First-principles data

orthorhombic K2SiO3 (Cmc2_1) by MACE-MPA-0 (machine-learned potential) => mean atomic volume 17.5 Å³/atom [expt.: K2SiO3 (P21/c): volume 16.80 Å³/atom (diffraction)]